First-principles data

Q: What does HSE06@PBE give for Pb3S2Se (P-3m1) (+0.75% [11-20] uniaxial strain)?
A: The calculated band-gap energy is 0.57 eV.

Task: estimate the WC result for TaMn2 (P63/mmc) (+1.6% biaxial strain in the (0001) plane).
Answer: calculated band-gap energy 0.00 eV

Q: What does DFT-LDA give for ordered Ga0.5Al1.5O3 (R3)?
A: The calculated band-gap energy is 4.36 eV.
Measurements on Ga0.5Al1.5O3 (alloy, R-3c) find a band gap of 7.88 eV (film, XPS energy-loss onset).

Task: estimate the DFT (PBEsol) result for Ti2Mo3Ni (Cm).
Answer: calculated band-gap energy 0.00 eV